Computed values

| formula | space group | method | remark | result | measured |
|---|---|---|---|---|---|
| scheelite-type CaMoO4 | - | PET-OMAD, Reuss's bound at 300 K, on a structure that the potential relaxed and DFT didn't | - | bulk modulus K 74 GPa | bulk modulus = 82 GPa (high-pressure X-ray diffraction) |
| orthorhombic Sb2Se3 | Pnma | r²SCAN | - | volume 29.3 Å3/atom | volume = 27.09 Å³/atom (diffraction) |
| zircon-type ErVO4 | - | optB88-vdW | - | G (polycrystalline average) 53.9 GPa; aggregate Young's modulus 144 GPa; orientation-averaged Poisson's ratio 0.333; elastic stiffness c11 264 GPa; elastic stiffness c12 53.2 GPa; elastic stiffness c13 88.9 GPa | C11 = 256.6 GPa (Brillouin scattering), C12 = 53 GPa (Brillouin scattering), C13 = 79 GPa (Brillouin scattering) |
| L12 ZrRh3 | Pm-3m | vdW-DF-cx | - | formation energy -0.71 eV/atom | - |
| LaFe4Sb12 | Im-3 | r²SCAN0 | - | volume 23.7 Å3/atom | - |
| zinc-blende GaN | - | B3LYP | - | length of lattice vector a 4.537 Å | a = 4.52 Å (cubic, 300 K) |
| paramelaconite (Cu4O3) | - | vdW-DF3-opt2 | - | formation energy -0.61 eV/atom | - |
| body-centered orthorhombic BeH2 | - | HSEsol, Reuss's bound, as under hydrostatic pressure | - | bulk modulus K 27 GPa | - |
| zircon-type LuPO4 | I4_1/amd | AM05 | - | G (polycrystalline average) 70.2 GPa; aggregate Young's modulus 182 GPa; orientation-averaged Poisson's ratio 0.295; elastic stiffness c11 273 GPa; elastic stiffness c12 28.9 GPa; elastic stiffness c13 100 GPa | shear modulus = 73.3 GPa (Hill average of elastic constants measured by Brillouin scattering), Young's modulus = 192.1 GPa (Hill average of elastic constants measured by Brillouin scattering), Poisson's ratio = 0.31 (Hill average of elastic constants measured by Brillouin scattering), C11 = 320 GPa (Brillouin scattering), C12 = 36 GPa (Brillouin scattering), C13 = 115 GPa (Brillouin scattering) |
| Nb5Ga3 | I4/mcm | r²SCAN+rVV10 | - | formation energy -0.42 eV/atom | formation enthalpy = -212 kJ/mol, or -0.275 eV per atom (give or take 0.018, by direct synthesis calorimetry) |
| Pr2Te4O11 | C2/c | BLYP | 4f levels left out | calculated smallest direct gap 3.44 eV | - |
| wurtzite CdS | P63mc | BLYP | - | bulk modulus K 46 GPa | bulk modulus = 62 GPa |